Calculated properties

crystal	symmetry	method	remark	energy of formation [eV/atom]	experiment
SnSb4Te7	P-3m1, no. 164	DFT-LDA	doubtful: it includes the strain energy of another functional's geometry	-0.13	formation enthalpy = -202.4 kJ/mol (powder, 298 K, EMF of concentration cells)
In4AlN3Sb2	Cm, no. 8	DFT-LDA	doubtful: it includes the strain energy of another functional's geometry	-0.15	-
WVSe2Te2	P3m1	DFT-LDA	doubtful: it includes the strain energy of another functional's geometry	-0.39	-
MgTi2C	P6_3/mmc, no. 194	revTPSS	-	-0.52	-
LuCu2	Fd-3m	rMS-RPBEl	-	-0.20	-
ordered Hg0.5Zn0.5Se	Pmc2_1, no. 26	r²SCAN+SOC	-	-0.55	-
SrCaNCl	P6_3mc, no. 186	PET-MAD-S 1.6 (machine-learned potential)	-	-1.75	-
SrCdSi	I-4m2, no. 119	r²SCAN+D3(BJ)	-	-0.39	-
Hf4PdCu	P4/mmm, no. 123	TM	-	-0.31	-
Cs5K3S2Se2	Cm, no. 8	GGA-PBEsol	-	-1.06	-
HgIn4As4S	R3m, no. 160	SevenNet-l3i5+D3(BJ) (machine-learned potential)	-	-0.20	-
ZrAuAl	P6_3/mmc, no. 194	PET-OMAD-S (machine-learned potential)	-	-0.65	-
ScHfW4	F-43m, no. 216	PET-OMAD-S (machine-learned potential)	-	-0.08	-
NiAsS4	C2/m, no. 12	rVV10	-	-0.20	-
BeCd4Se5	I-4, no. 82	MACE-MPA-0 (machine-learned potential)	-	-0.64	-
ordered Sn0.2Ge0.8	R3m, no. 160	optB88-vdW	doubtful: it includes the strain energy of another functional's geometry	0.05	-
Al4N2PAs	Cm, no. 8	r²SCAN	-	-0.71	-
ordered SnS1.75Te0.25	R3m, no. 160	BLYP	-	-0.22	-
Li2TlBiBr6	R-3	optB88-vdW	-	-1.37	-
Rb3K3OTe2	Fmm2	r²SCAN+D3(BJ)-ATM	-	-1.22	-
BaSrCaAs2	Cmc2_1, no. 36	optB88-vdW	doubtful: it includes the strain energy of another functional's geometry	-1.25	-
Mg2ZnO3	P-6m2, no. 187	MACE-MPA-0 (machine-learned potential)	-	-2.36	-
Ni3Ga2Al	P-3m1, no. 164	HSE	-	-0.54	-
Ge3SSe2	C2/c, no. 15	r²SCAN+rVV10	-	-0.18	-